DFT results

crystal	space group	experiment	functional	result
AlN2Y	R3m, No. 160	-	DFT (PBE)	elastic constant C13 82.10 GPa; elastic constant C33 296.1 GPa; elastic constant C44 2.10 GPa; Poisson's ratio (Hill average) 0.416
D022 TiAl3	I4/mmm	C13 = 45.5 GPa (tetragonal, single crystal), C33 = 217.5 GPa (tetragonal, single crystal), C44 = 92 GPa (tetragonal, single crystal), Poisson's ratio = 0.196 (ultrasonic pulse echo)	DFT (r2SCAN)	elastic constant C13 50.04 GPa; elastic constant C33 236.7 GPa; elastic constant C44 104.6 GPa; Poisson's ratio (Hill average) 0.172; longitudinal speed of sound in a polycrystal 8.461 km/s; transverse speed of sound in a polycrystal 5.325 km/s
ZrTiN2	P4/mmm	-	DFT-LDA	elastic constant C13 113.8 GPa; elastic constant C33 639.3 GPa; elastic constant C44 143.4 GPa; Poisson's ratio (Hill average) 0.241; longitudinal speed of sound in a polycrystal 8.963 km/s; transverse speed of sound in a polycrystal 5.237 km/s
SSeTi	P3m1, No. 156	-	PBE+D3(BJ)	elastic constant C13 14.96 GPa; elastic constant C33 53.03 GPa; elastic constant C44 20.14 GPa
AlIn5P6	P3m1, No. 156	-	PBEsol+D3(BJ)	elastic constant C13 41.47 GPa; elastic constant C33 142.7 GPa; elastic constant C44 26.91 GPa; Poisson's ratio (Hill average) 0.304; Vickers hardness (empirical estimate) 4.950 GPa; longitudinal speed of sound in a polycrystal 5.093 km/s
BGaP2	R3m, No. 160	-	DFT (PBE)	elastic constant C13 44.46 GPa; elastic constant C33 265.7 GPa; elastic constant C44 66.90 GPa; Poisson's ratio (Hill average) 0.205; Vickers hardness (empirical estimate) 11.46 GPa; longitudinal speed of sound in a polycrystal 7.458 km/s
BrCl2Tl3	P-6m2, No. 187	-	DFT (PBE)	elastic constant C13 14.20 GPa; elastic constant C33 32.89 GPa; elastic constant C44 7.55 GPa
TiSiC2	R3m	-	DFT (PBEsol)	elastic constant C13 101.9 GPa; elastic constant C33 372.4 GPa; elastic constant C44 23.56 GPa; Poisson's ratio (Hill average) 0.348
C3Si2Ti	P63mc, No. 186	-	DFT (PBEsol)	elastic constant C13 92.28 GPa; elastic constant C33 418.9 GPa; elastic constant C44 38.84 GPa; Poisson's ratio (Hill average) 0.312; longitudinal speed of sound in a polycrystal 9.486 km/s; transverse speed of sound in a polycrystal 4.955 km/s
F2NbS	P4/mmm, No. 123	-	revPBE	elastic constant C13 21.30 GPa; elastic constant C33 320.8 GPa; elastic constant C44 27.39 GPa; Poisson's ratio (Hill average) 0.308; longitudinal speed of sound in a polycrystal 6.880 km/s; transverse speed of sound in a polycrystal 3.623 km/s
Al4SSe2Te	P3m1, No. 156	-	PBE+D3(BJ)	elastic constant C13 9.99 GPa; elastic constant C33 36.69 GPa; elastic constant C44 9.26 GPa
ThAl2	P6/mmm	-	DFT (PBEsol)	elastic constant C13 67.26 GPa; elastic constant C33 102.3 GPa; elastic constant C44 82.45 GPa; Poisson's ratio (Hill average) 0.224; longitudinal speed of sound in a polycrystal 5.013 km/s; transverse speed of sound in a polycrystal 2.989 km/s
InN4ScY2	I4/mmm, No. 139	-	DFT (PBE)	elastic constant C13 98.49 GPa; elastic constant C33 280.8 GPa; elastic constant C44 122.2 GPa
wurtzite indium phosphide	P63mc, No. 186	InP (F-43m): nanoindentation hardness = 6.41 GPa, longitudinal speed of sound = 5.13 km/s; InP (zincblende, F-43m): Poisson's ratio = 0.369 (single crystal, 300 K, stress and transverse strain within {111} plane, from measured elastic constants, ultrasonic wave velocities)	DFT (PBEsol)	elastic constant C13 36.63 GPa; elastic constant C33 130.1 GPa; elastic constant C44 26.43 GPa; Poisson's ratio (Hill average) 0.294; Vickers hardness (empirical estimate) 4.818 GPa; longitudinal speed of sound in a polycrystal 4.785 km/s
WZ gallium arsenide	-	GaAs (F-43m): Poisson's ratio = 0.24, Knoop hardness = 750 kgf/mm², or 7.35 GPa (50 g load), longitudinal speed of sound = 5150 m/s	PBEsol+D3(BJ)	elastic constant C13 30.53 GPa; elastic constant C33 156.5 GPa; elastic constant C44 33.91 GPa; Poisson's ratio (Hill average) 0.253; Vickers hardness (empirical estimate) 6.366 GPa; longitudinal speed of sound in a polycrystal 4.883 km/s
K5Cl4I	R-3m	-	vdW-DF-cx	elastic constant C13 12.75 GPa; elastic constant C33 22.50 GPa; elastic constant C44 14.35 GPa; Poisson's ratio (Hill average) 0.266; longitudinal speed of sound in a polycrystal 3.512 km/s; transverse speed of sound in a polycrystal 1.982 km/s
SnSi4C5	I-4	-	DFT (PBEsol)	elastic constant C13 129.8 GPa; elastic constant C33 350.5 GPa; elastic constant C44 207.1 GPa; Poisson's ratio (Hill average) 0.188; Vickers hardness (empirical estimate) 24.10 GPa; longitudinal speed of sound in a polycrystal 9.835 km/s
HfMoN2	P-6m2, No. 187	-	DFT (PBE)	elastic constant C13 157.6 GPa; elastic constant C33 615.7 GPa; elastic constant C44 175.0 GPa; Poisson's ratio (Hill average) 0.240; longitudinal speed of sound in a polycrystal 6.830 km/s; transverse speed of sound in a polycrystal 3.994 km/s
F2STa	P4/mmm, No. 123	-	DFT (PBEsol)	elastic constant C13 21.50 GPa; elastic constant C33 387.0 GPa; elastic constant C44 28.18 GPa; Poisson's ratio (Hill average) 0.321; longitudinal speed of sound in a polycrystal 5.786 km/s; transverse speed of sound in a polycrystal 2.969 km/s
GeS4Sn	P-3m1, No. 164	-	DFT-LDA	elastic constant C13 20.31 GPa; elastic constant C33 34.72 GPa; elastic constant C44 13.37 GPa; Poisson's ratio (Hill average) 0.251
AlAsGeSe	P4/mmm, No. 123	-	DFT (PBE)	elastic constant C13 17.43 GPa; elastic constant C33 179.8 GPa; elastic constant C44 36.28 GPa; Poisson's ratio (Hill average) 0.220; longitudinal speed of sound in a polycrystal 5.088 km/s; transverse speed of sound in a polycrystal 3.048 km/s
VTaC2	P4/mmm	-	DFT (r2SCAN)	elastic constant C13 125.8 GPa; elastic constant C33 711.5 GPa; elastic constant C44 196.7 GPa
CdHgMgTe3	P3m1, No. 156	-	PBEsol+D3(BJ)	elastic constant C13 31.27 GPa; elastic constant C33 65.69 GPa; elastic constant C44 10.61 GPa; Poisson's ratio (Hill average) 0.370; longitudinal speed of sound in a polycrystal 3.166 km/s; transverse speed of sound in a polycrystal 1.438 km/s
potassium tetrafluorogallate (KGaF4)	I-4m2, No. 119	-	DFT (PBE)	elastic constant C13 8.30 GPa; elastic constant C33 25.48 GPa; elastic constant C44 4.67 GPa; Poisson's ratio (Hill average) 0.319; longitudinal speed of sound in a polycrystal 3.080 km/s; transverse speed of sound in a polycrystal 1.589 km/s